DFT results

Sb2SeTe2 (R3m, #160), two-dimensional structure, 2 layers / r²SCAN+rVV10 (remark: doubtful) / ionization potential (IP) 4.5 eV
PtAs2 (P-3m1), (11-20) surface, 3.6 Å film / PBE / density of states N(E) averaged over approximately EF ± 0.2 eV 0.430 states/eV per atom
WMoSSe3 (P3m1, #156), Sb(W) center (next to 3 S and 3 Se), 1 in 6 / PBE+D3(BJ) / lattice parameter a 3.299 Å / lattice constant c 25.04 Å / doped-site bond distance d_avg, averaged over the 6 nearest neighbours 2.673 Å / relative change in mean atomic volume 2.598 %
Al7PAs6 (Cm, #8), Ge(Al) center (site 1 of 4), 1 in 14 / PBE+D3 / ΔE_sub 1.6 eV
TiNbO4 (I-4m2, #119) / PBEsol / density of states N(E) averaged over approximately EF ± 0.2 eV 0.584 states/eV per atom / spin polarisation near the Fermi level 53.68 % / maximum site-projected spin moment 0.297 Bohr magnetons
Sc2Co (I4/mcm, #140), (101) face, 4.2 Å film / r2SCAN (remark: doubtful: it includes the strain energy of another functional's geometry) / specific surface energy 1.3 J m⁻²
Cs6Cl5Br (Cmmm), neutral Cl vacancy (site 2 of 3), 24-atom cell / PBE0 (remark: doubtful) / total magnetization of the cell 0.000 Bohr magnetons / maximum site-projected spin moment 0.000 Bohr magnetons
C15 HfV2 (Fd-3m, #227), W(V) center, 1 in 16 / AM05 (remark: doubtful: it includes the strain energy of another functional's geometry) / ΔE_sub -0.5 eV
LaAlTe3 (I-4m2, #119) / PBEsol / computed highest occupied to lowest unoccupied eigenvalue gap 0.000 eV
bct silicon (I4/mmm, #139) / r²SCAN+rVV10 / computed bandgap energy 0.3 eV [experiment: Si (phase not stated): band gap 1.17 eV (indirect, X valley)]
Cd3MgZn2S4Se2 (P3m1, #156) / LDA / electron band mass 0.12 m_0
KMnFeAs2 (Cmme, #67) / PBEsol / lattice parameter a 5.169 Å / cell parameter along the b axis 14.31 Å / lattice constant c 5.176 Å / density ρ 5.200 g/cm3 / average nearest-neighbor distance 2.548 Å / average bond length from K to its 20 closest atoms 3.668 Å
m-hafnium oxide / PBE / cell volume per atom 12 Å^3/atom [experiment: volume 11.53 Å³/atom (diffraction)]
TaNb2N3 (Cm, #8), (010) face, 8.8 Å film / PBE / work function Φ 4.2 eV
HfZr2Se6 (C2/m), sheet, 1 layer / PBE+D3(BJ) / average nearest-neighbor distance 2.680 Å / height difference Δz between the highest and lowest atoms 3.196 Å / lattice parameter a 3.751 Å / cell parameter along the b axis 19.45 Å
ZrSiC2 (R3m), neutral O interstitial, 64-atom cell / HSE06@PBE / computed widest band gap in the vicinity of the Fermi level 1.775 eV / computed highest occupied to lowest unoccupied eigenvalue gap 1.775 eV